Computed values

According to PET-OMat-S (machine-learned potential), PuGa₃ (space group Pm-3m, No. 221) has an incompressibility of 64 GPa. At the HSE06+D3(BJ) level, Sb₃S₄ (space group R-3m, No. 166) shows a density of states within about 0.2 eV of the Fermi energy of 0.289 states/eV per atom. At the r²SCAN+D3(BJ) level, Se₃Te₂ (space group Cc, No. 9) ((001) in-plane biaxial strain of +3.6%, no out-of-plane cell relaxation) shows a directionally averaged hole effective mass (harmonic mean) of 0.825 m_0. At the PBEsol level, dihafnium sulfide (Hf₂S) (space group P6₃/mmc, No. 194) (strained +2.25% in shear between [0001] and [11-20]) (remark: doubtful) shows a density of states within about 0.2 eV of the Fermi energy of 0.459 states/eV per atom. At the vdW-DF-C09 level, La₄GeP₂Se (space group P2/m, No. 10) shows a density of states within about 0.4 eV of the Fermi energy of 0.331 states/eV per atom. According to mBEEF, C₆H₂₂Br₄N₂Sn (space group P-1, No. 2) (remark: doubtful) has a directionally averaged hole effective mass (harmonic mean) of 3.249 m_0. According to SevenNet-l3i5 (machine-learned potential), EuLiTeF (space group P4/nmm, No. 129) has a second-order elastic constant C44 of 20.50 GPa, a Poisson's ratio (Voigt–Reuss–Hill average) of 0.274, a polycrystalline P-wave velocity of 3.415 km s⁻¹, a transverse sound velocity vt of the polycrystalline aggregate of 1.906 km s⁻¹ and a Debye temperature ΘD from the average sound velocity of 224.9 K. According to GW (G0W0@PBEsol), Ge₂H₁₂B₂N₂ (space group P2₁/c, No. 14) (under 2 GPa) has a computed band gap of 5.48 eV. At the r2SCAN level, Ta₂W₃N₅ (space group Amm2, No. 38) shows a mean atomic volume of 10.5 A^3/atom. According to LDA, TaZnAl₂ (space group I4/mmm, No. 139) has a computed band gap of 0.00 eV. According to HSE06+D3(BJ), C₄H₈N₁₀O₈ (space group P-1, No. 2) has a lowest optical-branch frequency at the BZ center (negative for an imaginary mode) of 50.81 1/cm. At the LDA level, double perovskite tricalcium tungstate (+2.4% [100] uniaxial strain) shows a computed band gap of 3.06 eV. As measured, unstrained Ca3WO6 (P21/c) has a band gap of 3.6 eV (powder, diffuse reflectance). At the HSE06 level, NbAgCu4 (space group F-43m) shows a computed band gap of 0.00 eV. According to HSE06, Li₂PbNb₂O₇ (space group I4/mmm, No. 139) has a computed minimum vertical band gap of 3.645 eV. At the HSE06 level, Ga₅Te₆ (space group C2/m, No. 12) (remark: without LO-TO splitting) shows a maximum zone-center phonon frequency (no LO-TO splitting) of 179 1/cm. According to r2SCAN, Sr₂LaWO₆ (space group C2/m, No. 12) ((001) in-plane biaxial strain of +1%, no out-of-plane cell relaxation) has a density of states within about 0.2 eV of the Fermi energy of 0.448 states/eV per atom, a strain energy of 2.269 meV atom⁻¹ and a ⟨σ∥⟩ (tension positive) of 2.683 GPa.